## rhombohedral cobalt scandium oxide (CoScO3) in #161
r2SCAN results
high-frequency dielectric constant: 7.97
lowest optical phonon frequency ω_opt(Γ): 241 1/cm
top of the phonon spectrum at Γ with the LO–TO correction applied: 677 1/cm

## orthorhombic TaNCl2 in #44
r2SCAN results
high-frequency dielectric constant: 6.38

## Mg3WO6 in R3
r2SCAN results
high-frequency dielectric constant: 3.84
lowest optical phonon frequency ω_opt(Γ): 192 1/cm
top of the phonon spectrum at Γ with the LO–TO correction applied: 831 1/cm

## trigonal dimagnesium silicate (Mg2SiO4) in #164
r2SCAN results
high-frequency dielectric constant: 2.71
lowest optical phonon frequency ω_opt(Γ): 154 1/cm
top of the phonon spectrum at Γ with the LO–TO correction applied: 1085 1/cm

## monoclinic Zn2Si2O3(BO3)2 in #4
r2SCAN results
high-frequency dielectric constant: 2.50

## Li2CuAlSb2 in P-4m2
HSE06 results
high-frequency dielectric constant: 13.66
lowest optical phonon frequency ω_opt(Γ): 84 1/cm
top of the phonon spectrum at Γ with the LO–TO correction applied: 345 1/cm

## CuAuH2Se2 in P2/c
r2SCAN results
high-frequency dielectric constant: 7.02

## monoclinic BaP2O5F2 in #5
LDA results
high-frequency dielectric constant: 2.71
lowest optical phonon frequency ω_opt(Γ): 32 1/cm
top of the phonon spectrum at Γ with the LO–TO correction applied: 1315 1/cm

## monoclinic lead(II) squarate (PbC4O4) in #12
r2SCAN results
high-frequency dielectric constant: 4.27

## tetragonal indium titanium niobium oxide (InTiNbO6) in #77
r2SCAN results
high-frequency dielectric constant: 5.44
lowest optical phonon frequency ω_opt(Γ): 69 1/cm
top of the phonon spectrum at Γ with the LO–TO correction applied: 827 1/cm
average frequency of the IR-active modes: 208 1/cm

## Na3VO4 in P21
r2SCAN results
high-frequency dielectric constant: 2.70
frequency of the lowest-lying optical mode: 78 1/cm
top of the phonon spectrum at Γ with the LO–TO correction applied: 938 1/cm
inverse effective dielectric constant (1/ε_∞ − 1/ε_0): 0.224

## spinel zinc gallium oxide
r2SCAN results
high-frequency dielectric constant: 3.85
lowest optical phonon frequency ω_opt(Γ): 133 1/cm
top of the phonon spectrum at Γ with the LO–TO correction applied: 709 1/cm
expt.: electronic permittivity 3.78 (single crystal, infrared ellipsometry)

## monoclinic zirconium triselenide (ZrSe3) in #11
r2SCAN results
high-frequency dielectric constant: 9.31

## rhombohedral rubidium calcium hafnium oxide (Rb2CaHf3O8) in #166
r2SCAN results
high-frequency dielectric constant: 3.13
lowest optical phonon frequency ω_opt(Γ): 45 1/cm
top of the phonon spectrum at Γ with the LO–TO correction applied: 626 1/cm

## KY2CuS4 in Cmcm
r2SCAN results
high-frequency dielectric constant: 5.83

## MoO3·H2O in P21/c
r2SCAN results
high-frequency dielectric constant: 4.43

## trigonal hafnium zirconium sulfide (Hf2ZrS6) in #162
r2SCAN results
high-frequency dielectric constant: 7.18
frequency of the lowest-lying optical mode: 56 1/cm
top of the phonon spectrum at Γ with the LO–TO correction applied: 333 1/cm
largest principal refractive index: 2.94
largest principal value of Z*(Zr): 6.81 e

## cubic cesium potassium bismuth chloride (Cs2KBiCl6) in #225
r2SCAN results
high-frequency dielectric constant: 2.76

## rhombohedral thallium lead fluoride (TlPbF3) in #161
HSE06 results
high-frequency dielectric constant: 3.08
frequency of the lowest-lying optical mode: 40 1/cm
highest vibrational frequency: 377 1/cm

## trigonal Ga3AsO6 in #147
r2SCAN results
high-frequency dielectric constant: 3.80

## monoclinic CuAsP in #14
r2SCAN results
high-frequency dielectric constant: 16.09
lowest optical phonon frequency ω_opt(Γ): 90 1/cm
top of the phonon spectrum at Γ with the LO–TO correction applied: 472 1/cm

## ZrCoBi in F-43m
r2SCAN results
high-frequency dielectric constant: 18.64
lowest optical phonon frequency ω_opt(Γ): 177 1/cm
highest vibrational frequency: 267 1/cm

## tetragonal sodium actinium oxide (NaAcO2) in #141
r2SCAN results
high-frequency dielectric constant: 3.49
frequency of the lowest-lying optical mode: 73 1/cm
top of the phonon spectrum at Γ with the LO–TO correction applied: 534 1/cm
Na vibrational wavenumber (in phase with its own images): 168 1/cm

## hexagonal LiGeBO4 in #173
r2SCAN results
high-frequency dielectric constant: 2.34

## KNO3 in P6322
r2SCAN results
high-frequency dielectric constant: 1.96
lowest optical phonon frequency ω_opt(Γ): -60 1/cm
top of the phonon spectrum at Γ with the LO–TO correction applied: 1475 1/cm

## Ra2AuSb in Fm-3m
r2SCAN results
high-frequency dielectric constant: 13.47
lowest optical phonon frequency ω_opt(Γ): 38 1/cm
top of the phonon spectrum at Γ with the LO–TO correction applied: 114 1/cm

## monoclinic AlNbO4 in C2/m
PBEsol results
high-frequency dielectric constant: 4.19
lowest optical phonon frequency ω_opt(Γ): 120 1/cm
top of the phonon spectrum at Γ with the LO–TO correction applied: 1022 1/cm
average frequency of the IR-active modes: 349 1/cm

## cubic yttrium scandium gallium garnet (Y3Sc2Ga3O12) in #230
r2SCAN results
high-frequency dielectric constant: 3.90
lowest optical phonon frequency ω_opt(Γ): 100 1/cm
top of the phonon spectrum at Γ with the LO–TO correction applied: 739 1/cm
average frequency of the IR-active modes: 222 1/cm

## tetragonal lithium aluminum iodide (LiAlI4) in #82
r2SCAN results
high-frequency dielectric constant: 3.45

## Tl2PbW2O8 in R-3m
r2SCAN results
high-frequency dielectric constant: 4.21

## rutile-type magnesium dihydride
HSE06 results
high-frequency dielectric constant: 3.67
lowest optical phonon frequency ω_opt(Γ): 191 1/cm
top of the phonon spectrum at Γ with the LO–TO correction applied: 1516 1/cm

## tetragonal cesium thallium oxide (CsTlO2) in #140
r2SCAN results
high-frequency dielectric constant: 3.75
lowest optical phonon frequency ω_opt(Γ): 47 1/cm
top of the phonon spectrum at Γ with the LO–TO correction applied: 688 1/cm